Calculated properties

SrSeO3 [P21/c] was studied in r2SCAN+rVV10, where its volume equals 16 Å³/atom. Experimentally, SrSeO3 (P21/m) has a volume of 15.29 Å³/atom (295 K, diffraction).

Within r2SCAN+rVV10, CsLi₂Bi [P3̄m1] is found to have a volume of 32 Å³/atom.

Within r2SCAN+rVV10 for the defects, against the other code's G0W0 band edges, Tl₃VO₄ [P6₃] is found to have a p-type doping limit above G0W0's valence-band top of 1.10 eV and a n-type doping limit below G0W0's conduction-band bottom of 0.36 eV.

the TiF₄ (0 1 1̄) surface [P1] was studied in r2SCAN+U+rVV10, where its surface energy equals 0.2 J/m2.